Calculated properties

Hf2Mo3Si (space group P6_3/mmc, No. 194), neutral antisite Si on the Hf sublattice, 36 atoms/cell by r2SCAN -> average outward breathing displacement of the defect's nearest neighbours -0.002 Å, largest displacement of a host atom 0.174 Å
titania-II, Ti-site Re, on 1 of 8 sublattice sites by mBEEF (remark: doubtful) -> computed widest DOS gap near the Fermi level EF 1.470 eV; vs expt.: TiO2 (Pbcn): optical gap 3.18 eV (nanostructure, roughly, taken as an indirect gap, at an unstated temperature, by EELS and diffuse reflectance, on a nanocrystalline powder)
Ba2WO3F4 (space group Cc), Br substituting for O (site 3 of 3), 1 in 12 by HSE06 -> computed widest DOS gap near the Fermi level EF 3.538 eV, computed gap between the highest occupied and lowest unoccupied levels 1.572 eV, net spin magnetic moment per cell 1 Bohr magnetons, maximum local spin moment 0.382 Bohr magnetons
Ti2GeO6 (space group P4_2/mnm, No. 136), (001) slab, 17.6 Å thin film by TASK -> E_vac − E_VBM 6.09 eV
Zr6PdTe2 (space group P-62m, No. 189), (10-10) slab, 13.3 Å thin film by HISS -> computed band gap 0.00 eV
Ba2Ag4Zn3Ga (space group P-4m2, No. 115), neutral Ag vacancy (site 2 of 3), 30-site supercell, all Δμ = 0 relative to the elemental phases by HSE06 (remark: doubtful: it includes the strain energy of another functional's geometry) -> ΔEf 0.49 eV
Ta2SnO6 (space group C2/c, No. 15), Sn-site Fe, on 1 of 4 sublattice sites by r2SCAN -> net spin magnetic moment per cell 4 Bohr magnetons, maximum local spin moment 3.430 Bohr magnetons
WMo3SSe7 (space group P3m1), Bi substituting for Mo (site 1 of 3), 1 in 12 by rVV10 -> cell parameter a 3.375 Å, unit-cell edge length c 26.12 Å, average distance from the dopant site to its 6 nearest neighbors 2.825 Å, change in average atomic volume 2.317 %